DFT results

When Fe<sub>4</sub>CoPt<sub>3</sub> (I4/mmm, #139) (+2.4% biaxial strain in the (001) plane) is calculated with PET-OMat-S (machine-learned potential), the strain energy is 7.748 meV atom⁻¹ and the ⟨σ<sub>∥</sub>⟩ (tension positive) is 4.199 GPa.

When GaBAl<sub>2</sub>N<sub>4</sub> (P3m1, #156) is calculated with LDA, the reciprocal of the direction-averaged inverse hole effective mass is 0.707 mₑ.

When WNb2ReS8 (Pmm2) (-2% biaxial strain in the (001) plane) is calculated with rev-vdW-DF2, the mean atomic volume is 17.7 Å3/atom.

We ran GW (G₀W₀@PBEsol) on Ba2TiSnO6 (Pmm2) (+1.5% uniaxial strain along [001]) and found that its calculated minimum direct band gap is 3.675 eV.

When potassium niobate (P4mm, #99) (+0.75% biaxial strain in the (001) plane) is calculated with PBE, the mean electronic dielectric constant ε<sub>∞</sub> is 6.022, the static refractive index n(0) averaged over directions is 2.454 and the optical anisotropy Δn (n<sub>e</sub> − n<sub>o</sub>) is -0.105. Measurements on unstrained KNbO3 (Amm2) find an electronic permittivity of 4.69 and a refractive index of 2.2 (single crystal, at 633 nm). Measurements on unstrained KNbO3 (orthorhombic, Amm2) find a size of the birefringence of 0.1323 (single crystal, at 1064 nm).

When Cd<sub>2</sub>AsI (P3m1, #156) is calculated with r2SCAN+D3(BJ) (remark: doubtful: it includes the strain energy of another functional's geometry), the heat of formation is -0.39 eV per atom.

When WMoS<sub>2</sub>Te<sub>2</sub> (P-6m2, #187) (-1.6% biaxial strain in the (0001) plane) is calculated with rVV10, the unit-cell parameter a is 3.344 angstrom, the cell parameter along the c axis is 13.44 angstrom, the calculated density is 7.642 g cm⁻³, the average nearest-neighbor distance is 2.602 angstrom, the shortest bond length from W to its first coordination sphere is 2.738 angstrom and the d<sub>max</sub> from W to its first coordination shell is 2.738 angstrom.

We ran PBEsol on CaCu5-type YCu5 (P6/mmm) and found that its calculated density is 7.855 g cm⁻³, its average nearest-neighbor distance is 2.536 angstrom, its unit-cell parameter a is 4.967 angstrom, its cell parameter along the c axis is 4.023 angstrom and its first-shell ⟨d⟩ at the Cu site is 2.475 angstrom. Experiment gives it a = 5.005, c = 4.097 Å (diffraction).

We ran PBEsol on a sheet of MoSe2 and found that its WF is 5.09 eV.

When Fe<sub>3</sub>Co<sub>2</sub>Pt (P-3m1, #164) is calculated with PBEsol, the total magnetic moment per atom is 2.04 Bohr magnetons per atom.

We ran WC on Mg<sub>2</sub>SbI (P-6m2, #187) (at 0.5 GPa) and found that its density of states at the Fermi energy is 0.110 states/eV per atom.

We ran GFN1-xTB (tight binding) on Ge<sub>11</sub>C (P3m1, #156) (-0.8% biaxial strain in the (0001) plane) and found that its calculated electronic band gap is 0.00 eV.

When ZrNbN<sub>2</sub> (P4/mmm, #123) is calculated with PW91, the DOS near E<sub>F</sub> (about ±0.2 eV) is 0.465 states/eV per atom.

When indium(III) telluride (P6<sub>1</sub>, #169) is calculated with PBEsol+D3(BJ), the calculated electronic band gap is 0.74 eV. As measured, In2Te3 (α, F-43m) has a band gap of 1.1 eV (298 K).

When Sc2ZrGeO7 (Cmc21) is calculated with HSE06, the calculated electronic band gap is 3.45 eV.

We ran r2SCAN on AlB2-type hafnium diboride and found that its mean atomic volume is 9.9 Å3/atom. Measurements on it find a volume of 9.90 Å³/atom (diffraction).

When SnGeO<sub>4</sub> (Cmmm, #65) (-0.5% biaxial strain in the (001) plane) is calculated with PET-MAD-S 1.6 (machine-learned potential) (remark: without LO-TO splitting), the highest Γ-point phonon frequency is 812 cm-1.

When 6R-calcium disilicide is calculated with LDA, the DOS near E<sub>F</sub> (about ±0.2 eV) is 0.177 states/eV per atom.

We ran r2SCAN on BaYV<sub>2</sub>O<sub>6</sub> (P-1, #2) and found that its largest local spin magnetic moment μ<sub>spin</sub> is 1.700 μB.

When gallium (Cmce, #64) (+0.8% uniaxial strain along [010]) is calculated with PBEsol, the DOS near E<sub>F</sub> (about ±0.2 eV) is 0.202 states/eV per atom, the strain energy is 0.451 meV atom⁻¹ and the longitudinal stress in uniaxial tension (+) or compression (−) is 0.912 GPa.

When In<sub>3</sub>AlAs<sub>4</sub> (Pmmm, #47) is calculated with LDA, the mean atomic volume is 21.6 Å3/atom.

When CaCo<sub>2</sub>ZrO<sub>6</sub> (P4/mmm, #123) is calculated with SevenNet-0 (machine-learned potential), the lowest zone-centre optic mode frequency (negative when imaginary) is -238.1 cm-1.

We ran PBE0 on In<sub>2</sub>GaPSb<sub>2</sub> (I-4m2, #119) (+2% uniaxial strain along [001]) and found that its calculated minimum direct band gap is 0.919 eV.

When HfWO5 (Pc) is calculated with LDA, the calculated electronic band gap is 0.89 eV.